First-principles data

| Formula | Space group | Case | Functional | Remark | Result | lab value |
|---|---|---|---|---|---|---|
| ZrSSe | - | freestanding sheet | GGA-PBEsol | doubtful | VBM depth below vacuum 5.81 eV | - |
| Hf3ZnN | No. 63 | neutral vacancy on the Hf sublattice (VHf) (14-fold site), 30-atom supercell | r²SCAN | - | near-Fermi-level density of states (DOS, window half-width ≈ 0.4 eV) 0.563 states/eV per atom | - |
| (11-20)-oriented ZrSiC2 surface | No. 186 | film 8.2 angstroms in thickness | GGA-PBEsol | doubtful: the cells may differ in a second way, such as a distortion that only some of them made, so their differences needn't come from the stated change | average nearest-neighbour interatomic distance 1.925 Å; separation of the closest pair of atoms 1.781 Å | - |
| (010)-oriented In2GaAs2Sb surface | No. 44 | film 19.3 angstroms in thickness | WC | doubtful: it includes the strain energy of another functional's geometry | surface energy 0.56 J/m2 | - |
| AsI3 (arsenic(III) iodide) | No. 148 | - | LDA | - | V/N 34.2 Å³/atom | volume 40.19 Å³/atom (diffraction) |
| (11-20)-oriented NiAgAl2 surface | No. 166 | film 7.0 angstroms in thickness | GGA-PBE | - | work function Φ 4.41 eV | - |
| YAl4GaN6 | No. 5 | - | PBE0 | - | computed band gap 4.96 eV | - |
| TiNbO4 | I-4m2 | (100) surface, 3.9 Å film | GGA-PBE | - | near-Fermi-level density of states (DOS, window half-width ≈ 0.2 eV) 0.434 states/eV per atom | - |